[r2SCAN] Hf₃ZrGe₄ (Cm, No. 8): calculated density = 10.42 g cm⁻³, mean nearest-neighbour (NN) spacing = 2.664 Å, lattice parameter a = 7.540 Å, unit cell dimension b = 7.721 Å, cell length c = 5.365 Å, lattice angle β of the conventional cell = 110.5 deg
[r2SCAN] Al₂SSe₂ (I4₁md, No. 109): calculated density = 2.961 g cm⁻³, mean nearest-neighbour (NN) spacing = 2.290 Å, lattice parameter a = 6.983 Å, cell length c = 11.22 Å, average nearest-neighbor distance at the 4-coordinate Al site = 2.378 Å
[r2SCAN] B2 PdLi: calculated density = 7.267 g cm⁻³, mean nearest-neighbour (NN) spacing = 2.562 Å, lattice parameter a = 2.959 Å, average nearest-neighbor distance at the 8-coordinate Li site = 2.562 Å [experimental value: a = 2.986 Å (diffraction)]
[r2SCAN] Nb₃CoAl₃Ga₂ (P-62m, No. 189): calculated density = 6.705 g cm⁻³, mean nearest-neighbour (NN) spacing = 2.505 Å, lattice parameter a = 6.580 Å, cell length c = 3.686 Å, average nearest-neighbor distance at the 9-coordinate Ga site = 2.674 Å
[r2SCAN] Li₂MgZn (Fm-3m, No. 225): calculated density = 2.583 g cm⁻³, mean nearest-neighbour (NN) spacing = 2.786 Å, lattice parameter a = 6.434 Å, average nearest-neighbor distance at the 8-coordinate Zn site = 2.786 Å
[rVV10] SnGe₂Se₆ (C2/m, No. 12): calculated density = 5.494 g cm⁻³, mean nearest-neighbour (NN) spacing = 2.653 Å, lattice parameter a = 12.11 Å, unit cell dimension b = 3.809 Å, cell length c = 10.51 Å, lattice angle β of the conventional cell = 113.1 deg
[r2SCAN] V (Fddd): calculated density = 6.281 g cm⁻³, mean nearest-neighbour (NN) spacing = 2.422 Å, lattice parameter a = 2.422 Å, unit cell dimension b = 4.982 Å, cell length c = 8.930 Å, average nearest-neighbor distance at the 10-coordinate V site = 2.643 Å [experimental value: V (cubic, Im-3m): density = 6110 kg/m³ (298 K)]
[r2SCAN] KSeO4 (P-1): calculated density = 2.944 g cm⁻³, mean nearest-neighbour (NN) spacing = 1.771 Å, lattice parameter a = 5.254 Å, unit cell dimension b = 5.983 Å, cell length c = 7.103 Å, mean interatomic distance between selenium and its 3 nearest neighbouring atoms = 1.616 Å
[r2SCAN] CdBeSSe (Cm, No. 8): calculated density = 4.621 g cm⁻³, mean nearest-neighbour (NN) spacing = 2.295 Å, lattice parameter a = 14.27 Å, unit cell dimension b = 3.790 Å, cell length c = 6.884 Å, lattice angle β of the conventional cell = 116.1 deg
[PBEsol] beta-Nb₂N (P-31m, No. 162): calculated density = 8.384 g cm⁻³, mean nearest-neighbour (NN) spacing = 2.146 Å, lattice parameter a = 5.263 Å, cell length c = 4.950 Å, average nearest-neighbor distance at the 3-coordinate Nb site = 2.148 Å [experimental value: a = 5.267, c = 4.987 Å; Nb2N (phase not stated): density = 8.08 g/cm³]
[r2SCAN] MgFe₂SiP (I4mm, No. 107): calculated density = 4.923 g cm⁻³, mean nearest-neighbour (NN) spacing = 2.331 Å, lattice parameter a = 3.808 Å, cell length c = 9.075 Å, average nearest-neighbor distance at the 18-coordinate Mg site = 2.995 Å
[PBEsol] CuInSe₂ (R3m, No. 160): calculated density = 5.811 g cm⁻³, mean nearest-neighbour (NN) spacing = 2.450 Å, lattice parameter a = 4.079 Å, cell length c = 20.00 Å, average nearest-neighbor distance at the 4-coordinate Se site = 2.523 Å [experimental value: CuInSe2 (chalcopyrite, I-42d): density = 5.77 g/cm³]
[r2SCAN] Ta4N3 (I4/mmm): calculated density = 15.45 g cm⁻³, mean nearest-neighbour (NN) spacing = 2.166 Å, lattice parameter a = 4.381 Å, cell length c = 8.577 Å, avg. 1NN shell distance (Ta site) = 2.195 Å
[r2SCAN] CoPt₃Si₈ (Pm-3m, No. 221): calculated density = 8.010 g cm⁻³, mean nearest-neighbour (NN) spacing = 2.371 Å, lattice parameter a = 5.647 Å, mean interatomic distance between cobalt and its 8 nearest neighbouring atoms = 2.333 Å, mean interatomic distance between platinum and its 8 nearest neighbouring atoms = 2.485 Å
[r²SCAN+rVV10] W₂Mo₂Te₇Se (Pm, No. 6): calculated density = 8.405 g cm⁻³, mean nearest-neighbour (NN) spacing = 2.675 Å, lattice parameter a = 6.084 Å, unit cell dimension b = 3.513 Å, cell length c = 14.16 Å, lattice angle β of the conventional cell = 90.00 deg
[rVV10] GaI (C2/m, No. 12): calculated density = 4.295 g cm⁻³, mean nearest-neighbour (NN) spacing = 2.657 Å, lattice parameter a = 9.065 Å, unit cell dimension b = 4.693 Å, cell length c = 7.654 Å, lattice angle β of the conventional cell = 111.0 deg
[r2SCAN] Cu₃O (P6₃22, No. 182): calculated density = 7.692 g cm⁻³, mean nearest-neighbour (NN) spacing = 2.066 Å, lattice parameter a = 4.975 Å, cell length c = 4.162 Å, average nearest-neighbor distance at the 6-coordinate O site = 2.066 Å
[PBEsol] Zn₂SnS₂Se (P3m1, No. 156): calculated density = 4.645 g cm⁻³, mean nearest-neighbour (NN) spacing = 2.402 Å, lattice parameter a = 3.829 Å, cell length c = 11.05 Å, average nearest-neighbor distance at the 6-coordinate Zn site = 2.906 Å
[r2SCAN] Al₃N₂Sb (P3m1, No. 156): calculated density = 4.061 g cm⁻³, mean nearest-neighbour (NN) spacing = 2.035 Å, lattice parameter a = 3.099 Å, cell length c = 22.69 Å, average nearest-neighbor distance at the 4-coordinate Sb site = 3.009 Å
[r2SCAN] Ca₂Ag₃Au (R-3m, No. 166): calculated density = 7.639 g cm⁻³, mean nearest-neighbour (NN) spacing = 2.996 Å, lattice parameter a = 5.651 Å, cell length c = 14.16 Å, average nearest-neighbor distance at the 6-coordinate Ag site = 2.840 Å
[r2SCAN] Mg4SnS4Te (R3m): calculated density = 3.807 g cm⁻³, mean nearest-neighbour (NN) spacing = 2.679 Å, lattice parameter a = 3.841 Å, average nearest-neighbor distance at the 6-coordinate Mg site = 2.686 Å
[PBEsol] LiVO₂ (R-3m, No. 166): calculated density = 4.545 g cm⁻³, mean nearest-neighbour (NN) spacing = 2.008 Å, lattice parameter a = 2.765 Å, cell length c = 14.88 Å, average nearest-neighbor distance at the 6-coordinate V site = 1.994 Å [experimental value: density = 4.4 g/cm³, a = 2.83, c = 14.87 Å (298 K)]
[r2SCAN] YTi₂Mn₃ (P4/mmm, No. 123) (remark: doubtful): calculated density = 5.417 g cm⁻³, mean nearest-neighbour (NN) spacing = 2.769 Å, lattice parameter a = 3.287 Å, cell length c = 9.916 Å, avg. 1NN shell distance (Mn site) = 2.986 Å
[r2SCAN] RuNi₃Ge₂ (P4mm, No. 99): calculated density = 9.346 g cm⁻³, mean nearest-neighbour (NN) spacing = 2.362 Å, lattice parameter a = 3.497 Å, cell length c = 6.139 Å, average nearest-neighbor distance at the 13-coordinate Ru site = 2.772 Å